First-principles data

When Fe0.75Pt0.25 (alloy, Fm-3m) is measured, the saturation moment per atom is 2.2 μB (magnetization). GGA-PBE predicts that L12 PtFe3 (space group Pm-3m) has a net moment of 1.99 μB/atom.
HSE06@PBE predicts that a thin (110)-oriented layer of AlSb (aluminium antimonide) (roughly 9 Å in thickness, outermost Sb sites occupied by As) has a theoretical smallest direct gap of 1.598 eV.
r2SCAN+rVV10 gives NiCo2Fe3 (space group Cmmm) a density of states within about 0.2 eV of the Fermi level of 0.776 states/eV per atom, a spin polarisation near the Fermi level of -65.16 % and a largest spin moment on one atom of 3.041 μB.
When SnSe (orthorhombic (GeS-type, Pnma)) is measured, the ionisation energy is 4.92 eV ((100) face, XPS secondary cut-off). GGA-PBE predicts that the (110) surface of NaCl-type tin(II) selenide (d_slab = 8.4 Å) has an ionization energy of 4.49 eV.
GGA-PBE gives the (11-20) surface of Sn2Si3C4Ge (space group P3m1) (d_slab = 5.2 Å) a density of states within about 0.2 eV of the Fermi level of 0.282 states/eV per atom.
PET-MAD-S 1.6+D3(BJ) (machine-learned potential) gives Mo3TiS6Se2 (space group Cm) a lowest optical phonon at the zone centre (negative if imaginary) of 122.4 cm⁻¹.
PBE+D3(BJ) gives a freestanding sheet of SnZrS4 (space group P2/m) (1 monolayer) an electron affinity of 6.24 eV.
GGA-PBEsol predicts that the (10-11) surface of Cu4Ni (space group R-3m) (d_slab = 8.6 Å) has a density of states within about 0.2 eV of the Fermi level of 0.545 states/eV per atom.
Measurements on TaAl3 (phase not stated) find a work function of 3 eV (1500 K, approximate). r²SCAN gives the (100) surface of D022 tantalum trialuminide (d_slab = 3.8 Å) a work function of 4.41 eV.
PET-OMAD-S (machine-learned potential) predicts that MoGeSi (space group I4mm) has an elastic constant C44 of 143.2 GPa.
r²SCAN predicts that Cd substituting for In (next to 3 As and 1 P) in InGaPAs (space group P3m1) (1 in 8) (remark: doubtful: it includes the strain energy of another functional's geometry) has a substitution energy of 0.81 eV.
As measured, KCl (Fm-3m) has a mean surface energy of 0.11 J/m² (298 K). PET-MAD-S 1.6+D3(BJ) (machine-learned potential) gives the (110) surface of KCl (muriate of potash) (d_slab = 11.3 Å) a surface energy of 0.39 J/m2.
GGA-PBEsol predicts that O substituting for N (site 1 of 2) in beta-Si3N4 (space group P63/m) (1 in 16) (remark: doubtful) has a net spin moment of the cell of 0.111 μB and a largest spin moment on one atom of 0.004 μB.
rev-vdW-DF2 predicts that bismuth on the molybdenum site (next to 6 Te) in Mo2SSeTe2 (space group P3m1) (substituted fraction x = 1/8) has a substitution energy of 3.65 eV.
When LiNbO3 (R3c) is measured, the electron affinity is 1.5 eV. HSE06@PBE gives the (11-20) surface of ferroelectric lithium metaniobate (space group R3c) (d_slab = 5.2 Å) an electron affinity of 2.08 eV.
GGA-PBEsol predicts that the (11-20) surface of ordered Sn0.25Si0.75C (space group P3m1) (d_slab = 4.8 Å) has a mean distance to the nearest neighbour of 1.856 Å, a distance between the film's outermost nuclei of 3.794 Å and a shortest distance between two atoms of 1.768 Å.